Computed values

TPSS predicts that CoCuO4 (Amm2) has a calculated bandgap of 0.00 eV.
DFT-LDA predicts that zincblende BN ((001)-plane biaxial strain: -1%) has an average ε∞ of 4.528, a zero-frequency electronic refractive index (directional average) of 2.128 and a birefringence (ne − no) of 0.014. As measured, unstrained BN (hexagonal layered (hBN), P63/mmc) has a size of the birefringence of 0.9 (single crystal, at 250 nm, optically negative, imaging spectroscopic ellipsometry). As measured, unstrained BN (zinc blende, F-43m) has a refractive index of 2.1 (300 K, infrared). As measured, unstrained BN (zincblende, F-43m) has an electronic permittivity of 4.5.
GGA-PBE gives cubic EuTiO3 (at 12 gigapascals) (remark: doubtful) a N(E) within ~0.2 eV of EF of 0.224 states/eV per atom and a spin polarization near EF of 65.56 %.
PBE+D3(BJ) predicts that 1T-PtSe2 (P-3m1) (-1% uniaxial strain along [1-100]) has a N(E) within ~0.2 eV of EF of 0.238 states/eV per atom, an energy relative to the unstrained structure of 0.835 meV/atom and a uniaxial tensile stress (negative in compression) of -1.341 GPa.